First-principles data

With rev-vdW-DF2, we obtain for Cu3PAs (P-6m2, #187) an electronic density of states near the Fermi level (within about 0.2 eV) of 0.759 states/eV per atom.
As measured, LaScO3 (Pnma) has a band gap of 6.0 eV (onset of optical conductivity). With HSE06 hybrid DFT, we obtain for LaScO3 (P3m1, #156) a calculated direct band gap of 5.532 eV.
With CHGNet 0.3.0 (machine-learned potential), we obtain for NiRu (R-3m) (+2.4% biaxial strain in the (0001) plane) an E_strained − E_unstrained of 15.32 meV per atom and a mean in-plane stress σ∥ (positive = tensile) of 7.848 GPa.
Calculations on V3In2O8 (P4bm, #100) with PBE+U yield a cell parameter a of 9.053 Å and a lattice constant c of 5.673 Å.
With rev-vdW-DF2, we obtain for AlB4N4P (Cm, #8) (pressure: 2.5 GPa) an electron effective mass m* of 0.42 m0.
Calculations on AgV2Sb3 (P-4m2, #115) with PET-OMat-S (machine-learned potential) yield a formation energy from the elements of 0.09 eV/atom.
Calculations on Nd2Li3Ag (R-3m) with PET-OMat-S (machine-learned potential) yield an atomic volume of 23.2 Å³ per atom.
With GGA-PBE, we obtain for Al2YN3 (Immm) a calculated direct band gap of 1.952 eV.
With GGA-PBEsol, we obtain for Cu6TaNbS8 (P-42m, #111) a ρ_calc of 4.697 g/cm3, a mean NN distance of 2.319 Å, a cell parameter a of 5.442 Å, a lattice constant c of 10.88 Å and a mean bond length between the S site and its 4 nearest neighbours of 2.332 Å.
With HSE06@PBE, we obtain for Ag3Cl2F (I4/mmm, #139) a calculated band gap of 2.04 eV.
With GGA-PBE, we obtain for β-NiZn (Pm-3m, #221) (-1.2% uniaxial deformation along [001]) (remark: doubtful) an E_strained − E_unstrained of -0.068 meV per atom and a uniaxial stress (tension positive) of 0.157 GPa.
Calculations on Hf4N3 (I4/mmm, #139) (+1.5% uniaxial deformation along [001]) with GGA-PBEsol yield an avg. transverse strain εT of -0.324 %.
With WC, we obtain for TaNbC2 (P-6m2, #187) an atomic volume of 11.4 Å³ per atom.
Calculations on SiGe (P63mc) (-1.5% biaxial strain in the (0001) plane) with PBE0 yield a calculated direct band gap of 1.853 eV.
With PET-MAD-S 1.6 (machine-learned potential), we obtain for KLaTi2O6 (P4/mmm, #123) (remark: doubtful) a relative energy E_rel (reference: Amm2 ordering) of 15.87 meV per atom.
In the lab, Na2In2GeS6 (Cc) shows a band gap of 3.17 eV (powder, 298 K, UV-vis diffuse reflectance). With GGA-PBEsol, we obtain for Na2In2GeS6 (Cc) a calculated band gap of 2.24 eV.
With GGA-PBE, we obtain for AlInGa4N6 (Cm, #8) a cell parameter a of 5.652 Å, a b-axis length of 9.785 Å, a lattice constant c of 5.297 Å, a ρ_calc of 5.722 g/cm3, a mean NN distance of 1.954 Å and a β (conventional cell) of 90.06 °.
With PET-MAD-S 1.6 (machine-learned potential), we obtain for Cs2SeBrF6 (Fm-3m, #225) an aggregate compressional wave velocity VP of 2.373 km/s, a polycrystalline shear wave velocity of 0.982 km/s and a Debye temperature derived from elastic moduli of 116.9 K.
Calculations on AuBiNF (P3m1, #156) with PBE+D3(BJ) yield a formation energy from the elements of 0.13 eV/atom.
Calculations on Mg3InAlO6 (R3m, #160) with SevenNet-0 (machine-learned potential) yield a lowest Γ-point phonon frequency excluding acoustic modes (imaginary reported as negative) of -85.09 1/cm.
Calculations on BiTaC2 (P3m1) with DFT-LDA (remark: doubtful: it includes the strain energy of another functional's geometry) yield a formation energy from the elements of 0.81 eV/atom.
With DFT-LDA, we obtain for HfSnSSe3 (P3m1, #156) an electron effective mass m* of 0.37 m0.
With GGA-PBEsol, we obtain for Ru2GeSi (P4/mmm) an electronic density of states near the Fermi level (within about 0.2 eV) of 0.151 states/eV per atom and a Fermi velocity averaged over the Fermi surface of 8.613 10⁵ m/s.
Calculations on a 2D form of NbSeTe (-1% in-plane biaxial strain) with MACE-MPA-0 (machine-learned potential) yield an E_strained − E_unstrained of 2.244 meV per atom and a mean in-plane 2D stress (positive = tensile) of -0.988 N/m.